First-principles data

We ran r2SCAN on monoclinic WMgPb₂O₆ (space group P2₁/c) and found that its mean atomic volume is 12.7 A^3/atom. Experimentally, WMgPb2O6 (Pnma) has a volume of 12.90 Å³/atom (diffraction).